| Compound | Symmetry | Functional | Remark | Highest-frequency Γ mode without LO–TO splitting [cm-1] | measured |
|---|---|---|---|---|---|
| magnesium niobate (MgNb2O6) | C2/m, No. 12 | MACE-MPA-0 (machine-learned potential) | without LO-TO splitting | 856 | MgNb2O6 (Pbcn): highest zone-centre phonon = 906.8 cm⁻¹ (powder, doped, Raman) |